First-principles data

Task: estimate the DFT-LDA result for fcc Ar (space group Fm-3m) (at 4 GPa) (remark: doubtful).
Answer: directional harmonic mean hole mass ⟨1/mh*⟩⁻¹ 1.308 mₑ

Q: What does mBJ give for Y2ScTiO6 (space group R-3)?
A: The maximum spin magnetic moment on a single atom is 0.826 μB.

Q: What does r²SCAN give for β-CuGaO2 ((010)-plane biaxial strain: -0.8%)?
A: The atomic volume is 11.8 Å³/atom.
Experimentally, unstrained CuGaO2 (Pna21) has a volume of 11.90 Å³/atom (293 K, diffraction).

Q: What does PET-MAD-S 1.6 (machine-learned potential) give for orthorhombic Ti3NbSiC2 (space group Cmcm)?
A: The ΔEf is -0.90 eV atom⁻¹.

Q: What does PET-OMat-S (machine-learned potential) give for hexagonal ordered Ba0.5Sr0.5Si2 (space group P6/mmm)?
A: The G_VRH is 14.35 GPa, the Young's modulus (Voigt–Reuss–Hill average) is 39.44 GPa, the elastic stiffness constant C11 is 71.98 GPa, the elastic stiffness constant C12 is 66.77 GPa, the elastic stiffness constant C13 is 27.28 GPa and the elastic stiffness constant C33 is 87.74 GPa.

Q: What does r²SCAN give for monoclinic PbHgTe2 (space group C2/m) ((010)-plane biaxial strain: -2.4%)?
A: The computed energy gap is 0.00 eV.

Q: What does r²SCAN give for orthorhombic Cu2HgSnSSe3 (space group Aem2)?
A: The computed energy gap is 0.00 eV.

Q: What does TM give for orthorhombic MoPt2 (space group Immm)?
A: The atomic volume is 15.0 Å³/atom.
As measured, it has a volume of 14.77 Å³/atom (diffraction).

Task: estimate the GGA-PBEsol result for orthorhombic LaMn2SiN (space group Cmcm) ([100] axis strained by +1.5%, remaining dimensions unchanged).
Answer: maximum spin magnetic moment on a single atom 1.968 μB

Q: What does r²SCAN give for monoclinic PdPt2BiTe (space group P2_1/m) (remark: doubtful: the cells may differ in a second way, such as a distortion that only some of them made, so their differences needn't come from the stated change)?
A: The electronic DOS in a window of about ±0.2 eV centered on the Fermi energy is 0.494 states/eV per atom.

Q: What does r2SCAN+rVV10 give for rhombohedral FeI3 (space group R-3)?
A: The computed energy gap is 0.54 eV.

Task: estimate the r²SCAN result for orthorhombic PbSnMgTe3 (space group Imm2) ((100)-plane biaxial strain: +1%).
Answer: computed energy gap 0.25 eV

Q: What does PBEsol+SOC give for PbS2 (space group P4/nmm)?
A: The electronic DOS in a window of about ±0.2 eV centered on the Fermi energy is 0.611 states/eV per atom.

Q: What does GGA-PBEsol give for La4Cu4O4SSe3 (space group P4mm) (+1.6% uniaxial strain along [110])?
A: The conduction-band effective mass is 0.54 mₑ.

Q: What does rev-vdW-DF2 give for monoclinic TaWZrS6 (space group Cm)?
A: The atomic volume is 19.6 Å³/atom.

Q: What does rev-vdW-DF2 give for tetragonal Pd2AuMg (space group P4_2/mmc) ([110] axis strained by +1.5%, remaining dimensions unchanged)?
A: The computed energy gap is 0.00 eV.